{"formula": "ZnSiN2", "sg": "P3m1, trigonal", "case": "+1% uniaxial deformation along [0001], cell otherwise fixed", "xc": "PET-OMAD-S (machine-learned potential)", "remark": "without LO-TO splitting", "highest zone-center phonon frequency [cm⁻¹]": 987}
{"formula": "Ge4C", "sg": "C2/m, monoclinic", "xc": "GFN1-xTB (tight binding)", "remark": "without LO-TO splitting", "highest zone-center phonon frequency [cm⁻¹]": 511}
{"formula": "LiLaTa2O6", "sg": "P4/mmm, tetragonal", "xc": "SevenNet-l3i5 (machine-learned potential)", "remark": "without LO-TO splitting", "highest zone-center phonon frequency [cm⁻¹]": 691}
{"formula": "KLuS2", "sg": "R-3m", "case": "at 1 GPa", "xc": "DFT-PBE", "remark": "without LO-TO splitting", "highest zone-center phonon frequency [cm⁻¹]": 280, "experiment": "KLuS2 (R-3m) at ambient pressure: highest zone-centre phonon 287 cm⁻¹ (single crystal, 300 K, Raman)"}